Computed values

| Formula | Space group | Case | Functional | Result | lab value |
|---|---|---|---|---|---|
| LaRhGe2 | Cmcm | - | r²SCAN | ΔE_f -0.93 eV per atom | - |
| rhombohedral Ni2IrPt2 | R-3m, rhombohedral | (0001) surface plane | r²SCAN | surface energy σ 1.09 J/m² | - |
| cubic Cd4B6O13 | I-43m, cubic | - | HSE06 | calculated VBM–CBM gap 4.20 eV | - |
| NaAgAl2Se4 | I-4 | - | HSE06 | calculated direct band gap 2.92 eV; calculated E_g^SOC 2.82 eV | - |
| CuS | R-3m | - | r²SCAN | volume 17.5 Å³/atom | CuS (P63/mmc): volume = 16.97 Å³/atom (diffraction) |
| orthorhombic Zr3Ru4Al12 | Cmcm, orthorhombic | - | r²SCAN | calculated density 5.54 g/cm³; formation energy ΔE_cp relative to the most competing phases 22 meV atom⁻¹; cohesive energy 5.18 eV per atom; electronic DOS g(E_F) 0.31 per eV per atom | - |
| tetragonal Th(OH)2F2 | P42/mbc, tetragonal | - | r²SCAN | volume 13.5 Å³/atom | - |
| monoclinic BaAcSiO3N | P21/c, monoclinic | - | r²SCAN | volume 15.6 Å³/atom | - |